Computed values

compound & space group & system & measured & functional & result \\
\hline
Li5In4 & P-3m1 & - & - & r²SCAN & shear elastic modulus 28 GPa; tensile modulus 66 GPa \\
Sr$_{3}$Ta$_{6}$Si$_{4}$O$_{26}$ & P$\bar{6}$2m & (0001) slab & - & r²SCAN & specific surface energy 1.0 J/m^2 \\
Na$_{2}$CuIn$_{2}$ & R$\bar{3}$m & (10$\bar{1}$1) slab & - & r²SCAN & workfunction 2.6 eV \\
Pb5Zr4TiO15 & Cm & - & - & the study of doping limits (r²SCAN, against HSE06's band edges) & depth of the n-type pinning level below the bottom of the conduction band 1.29 eV \\
Cu$_{2}$GeTe$_{2}$S & Cc & - & - & r²SCAN+rVV10 & ρ 5.77 g/cm3; energy above the convex hull of competing phases 33 meV/atom; atomization energy per atom 3.59 eV per atom \\
NaVO$_{2}$ & R$\bar{3}$m & (10$\bar{1}$4) slab & - & r²SCAN & specific surface energy 0.9 J/m^2 \\
Rb$_{2}$(SeH)I & P2$_{1}$/m & - & - & r²SCAN+rVV10 & shear elastic modulus 6 GPa; tensile modulus 15 GPa \\
MgGaF5 & P-1 & - & - & r²SCAN & surface energy weighted by Wulff facet area fractions 0.569 J/m^2; area fraction of the dominant facet family in the Wulff shape 31 %; flatness of the crystal's equilibrium form 1.3; elongation of the Wulff shape 1.25; Wulff shape sphericity Ψ 0.89; nanoparticle formation energy (size 5 nm) -3.206 eV per atom \\
Zr$_{6}$P$_{2}$O & C2/m & - & - & r²SCAN & volume 18 Å³ per atom \\
CaCu5-type YNi$_{5}$ & - & - & volume = 13.65 Å³/atom (diffraction) & r²SCAN & volume 13 Å³ per atom \\
hexagonal YInO$_{3}$ & P6$_{3}$cm & - & - & r²SCAN+rVV10 & magnetic moment 0.0 μ_B/atom \\
LiSbBr$_{4}$ & P2/m & - & - & r²SCAN+rVV10 & formation enthalpy -1.0 eV per atom \\